DFT-PBEsol gives tetragonal double perovskite AuAgCs2Cl6 (uniaxial [001] strain of +2.4%) a lattice parameter a of 7.176 Å, a c-axis lattice parameter of 11.25 Å, a D_calc of 4.492 g/cm³, a mean nearest-neighbour (NN) spacing of 2.599 Å, a shortest bond length from Cl to its first coordination sphere of 2.327 Å and a first-shell Cl bond distance (max.) of 2.374 Å. When unstrained AuAgCs2Cl6 (K7_6, I4/mmm) is measured, a = 7.39, c = 11.03 Å. hybrid DFT (HSE06) predicts that CuAg2PO4 (P1) (uniaxial [001] strain of -0.8%) has a lattice parameter a of 4.935 Å, a lattice constant b of 4.932 Å, a c-axis lattice parameter of 5.430 Å, a D_calc of 5.881 g/cm³, a mean nearest-neighbour (NN) spacing of 1.785 Å and a shortest bond length from Ag to its first coordination sphere of 2.326 Å. DFT (r2SCAN) gives Ga4GeSb2Se (I-42m) a lattice parameter a of 5.948 Å, a c-axis lattice parameter of 11.91 Å, a D_calc of 5.313 g/cm³ and a mean nearest-neighbour (NN) spacing of 2.517 Å. DFT (r2SCAN) gives Co2SiGe (Cm) (uniaxial [001] strain of -1.6%) a lattice parameter a of 11.25 Å, a lattice constant b of 3.692 Å, a c-axis lattice parameter of 4.753 Å, a D_calc of 7.481 g/cm³, a mean nearest-neighbour (NN) spacing of 2.331 Å and a shortest bond length from Si to its first coordination sphere of 2.315 Å. r²SCAN+D3(BJ) gives RbPaF6 (rubidium protactinium fluoride) (Cmme) (external pressure of 7.5 GPa) a lattice parameter a of 7.608 Å, a lattice constant b of 9.489 Å, a c-axis lattice parameter of 6.535 Å, a D_calc of 6.061 g/cm³, a mean nearest-neighbour (NN) spacing of 2.216 Å and a shortest bond length from F to its first coordination sphere of 2.095 Å. When RbPaF6 (Cmme) is measured, a = 8.048, b = 12.025, c = 5.861 Å (diffraction, on the paper's own axes). hybrid DFT (HSE06) gives Mg2PN3 (Cmc21) (-1.2% uniaxial strain along [010]) a lattice parameter a of 9.727 Å, a lattice constant b of 5.574 Å, a c-axis lattice parameter of 4.718 Å, a D_calc of 3.158 g/cm³, a mean nearest-neighbour (NN) spacing of 1.771 Å and a shortest bond length from P to its first coordination sphere of 1.609 Å. Measurements on Mg2PN3 (Cmc21) find a = 9.705 Å (powder X-ray diffraction, on the paper's own axes). DFT (r2SCAN) predicts that Sn2Ga6Cu3Ca3Si (C2) has a lattice parameter a of 5.949 Å, a lattice constant b of 10.93 Å, a c-axis lattice parameter of 9.479 Å, a D_calc of 5.628 g/cm³, a mean nearest-neighbour (NN) spacing of 2.638 Å and a β (conventional cell) of 107.8 degrees. hybrid DFT (HSE06) predicts that MgC2 (magnesium carbide) (P4_2/mnm) has a lattice parameter a of 3.926 Å, a c-axis lattice parameter of 4.943 Å, a D_calc of 2.107 g/cm³, a mean nearest-neighbour (NN) spacing of 1.547 Å, a shortest bond length from C to its first coordination sphere of 1.244 Å and a first-shell C bond distance (max.) of 1.244 Å. In the lab, it shows a = 3.92, c = 5.02 Å (tetragonal) and a density of 2.07 g/cm³ (tetragonal). DFT (r2SCAN) gives intermetallic RuNi2Al3 (P-3m1) a lattice parameter a of 4.106 Å, a c-axis lattice parameter of 5.052 Å, a D_calc of 6.740 g/cm³, a mean nearest-neighbour (NN) spacing of 2.504 Å, a shortest bond length from Ni to its first coordination sphere of 2.494 Å and a first-shell Ni bond distance (max.) of 2.537 Å. r²SCAN+D3(BJ) predicts that α-SeO2 has a lattice parameter a of 8.288 Å, a c-axis lattice parameter of 5.068 Å, a D_calc of 4.234 g/cm³, a mean nearest-neighbour (NN) spacing of 1.695 Å, a shortest bond length from O to its first coordination sphere of 1.639 Å and a first-shell O bond distance (max.) of 1.807 Å. As measured, it has a = 8.35, c = 5.05 Å (tetragonal) and a density of 4.161 g/cm³ (downeyite, X-ray). r²SCAN+rVV10 gives GeSb6S10 (R-3m) ((0001) biaxial strain, ε = +1.5%) a lattice parameter a of 3.935 Å, a c-axis lattice parameter of 91.67 Å, a D_calc of 4.554 g/cm³, a mean nearest-neighbour (NN) spacing of 2.706 Å, a shortest bond length from Ge to its first coordination sphere of 2.723 Å and a first-shell Ge bond distance (max.) of 2.723 Å. DFT (r2SCAN) predicts that cubic Laves phase Ni2Sc has a lattice parameter a of 6.855 Å, a D_calc of 6.695 g/cm³, a mean nearest-neighbour (NN) spacing of 2.563 Å, a shortest bond length from Ni to its first coordination sphere of 2.424 Å and a first-shell Ni bond distance (max.) of 2.424 Å. Experimentally, it has a = 6.906 Å (diffraction).